Calculated properties

β-cristobalite SiO2 (I-42d), shear strain of +6.75% between the [100] and [001] directions; DFT-LDA (remark: doubtful); directional harmonic mean hole mass ⟨1/mh*⟩⁻¹: 1.736 m₀
VTaSiC3 (P3m1), -1% axial strain in the [1-100] direction; r²SCAN; D(E) averaged from about 0.2 eV below to about 0.2 eV above EF: 0.435 states/eV per atom; strain energy: 1.190 meV/atom; axial stress under uniaxial loading (tensile positive): -3.083 GPa
SbO2 (I4_1/amd); PET-OMAD-S (machine-learned potential); average volume per atom: 15.5 A^3/atom [experiment: SbO2 (Pna21): volume 12.83 Å³/atom (diffraction)]
Sc4TaCd5 (P4/mmm); rev-vdW-DF2; D(E) averaged from about 0.2 eV below to about 0.2 eV above EF: 0.978 states/eV per atom
HfTa3Mo4 (P4/mmm); BLYP (remark: doubtful: it includes the strain energy of another functional's geometry); heat of formation: -0.12 eV/atom
BaRu2SiP (I4mm); PET-OMAD-S (machine-learned potential) (remark: without LO-TO splitting); top zone-centre optical mode: 394 cm^-1
NbCu2CoAl2 (Pmma), -2% axial strain in the [010] direction; HSE; D(E) averaged from about 0.4 eV below to about 0.4 eV above EF: 0.375 states/eV per atom; strain energy: 1.694 meV/atom; axial stress under uniaxial loading (tensile positive): -2.334 GPa
WRh4 (I4/m); EV93; D(E) averaged from about 0.2 eV below to about 0.2 eV above EF: 1.220 states/eV per atom